DFT results

When bismuth-IV is calculated with DFT-PBEsol, the volume is 31 Å³/atom. Measurements on Bi (R-3m) find a volume of 35.07 Å³/atom (78 K, diffraction).
When orthorhombic CuPdBa$_2$P$_2$ in Amm2 is calculated with PET-OMat-S (machine-learned potential), the volume is 24 Å³/atom.